First-principles data

- Ti₃MgLi₂Sb₂Te₃ (P6₃mc): DFT-r2SCAN ΔH_f -0.75 eV atom⁻¹
- La4Cu3FeO12 (R-3): r2SCAN+U ΔH_f -2.42 eV atom⁻¹
- Bi₂Ir₃Ta₃ (P2₁/m): r2SCAN+rVV10 ΔH_f -0.43 eV atom⁻¹
- TaAl₃Y₂Sr₂O₁₂ (Pc): DFT-r2SCAN ΔH_f -3.42 eV atom⁻¹
- YAl3S6 (P21/c): r2SCAN+rVV10 ΔH_f -1.55 eV atom⁻¹
- MoCu₂O₆ (C2): DFT-r2SCAN ΔH_f -1.20 eV atom⁻¹
- FeAgRbF₆ (Imm2): r2SCAN+U ΔH_f -2.31 eV atom⁻¹
- Au₂O₃Se₃S (P1): r2SCAN+rVV10 ΔH_f -0.57 eV atom⁻¹
- Ag₂Ge₂RuS₅ (P1): r2SCAN+rVV10 ΔH_f -0.32 eV atom⁻¹
- TaSb2 (C2/m): DFT-r2SCAN ΔH_f -0.18 eV atom⁻¹
- HfFe₂Se₄ (P1̄): r2SCAN+rVV10 ΔH_f -0.86 eV atom⁻¹
- NiTa₂O₄Se₂ (P1̄): r2SCAN+rVV10 ΔH_f -2.03 eV atom⁻¹
- MnSc2AlO6 (P-6m2): r2SCAN+U ΔH_f -3.29 eV atom⁻¹
- NiLiO₂ (Cc): r2SCAN+U ΔH_f -1.48 eV atom⁻¹; vs experiment: NiLiO2 (R-3m): formation enthalpy -593.2 kJ/mol (powder, 298 K, high-temperature oxide melt drop solution calorimetry)
- IrScS₃ (P1̄): r2SCAN+rVV10 ΔH_f -1.32 eV atom⁻¹
- Sr3Y2P4 (Pmc21): DFT-r2SCAN ΔH_f -1.50 eV atom⁻¹
- B-site ordered inverse spinel Fe₂NiO₄ (P4₁22): r2SCANh ΔH_f -1.77 eV atom⁻¹; vs experiment: Fe2NiO4 (cubic, Fd-3m): formation enthalpy -1077 kJ/mol
- ordered Ba₀.₅Sr₀.₅PbCd₂O₄ (I4/mmm): DFT-r2SCAN ΔH_f -1.49 eV atom⁻¹
- Ga2SiO3 (P-1): DFT-r2SCAN ΔH_f -2.03 eV atom⁻¹
- ordered Mg₀.₆Cd₀.₄O (P2₁/m): DFT-r2SCAN ΔH_f -2.22 eV atom⁻¹
- CoTiW2S6 (P-62m): r2SCAN+rVV10 ΔH_f -0.86 eV atom⁻¹
- In4WO5 (P2/c): DFT-r2SCAN ΔH_f -1.51 eV atom⁻¹
- MnMo₃C₂ (Pc): DFT-r2SCAN ΔH_f -0.10 eV atom⁻¹
- Zn2TeSe (R3m): r2SCAN+rVV10 ΔH_f -0.65 eV atom⁻¹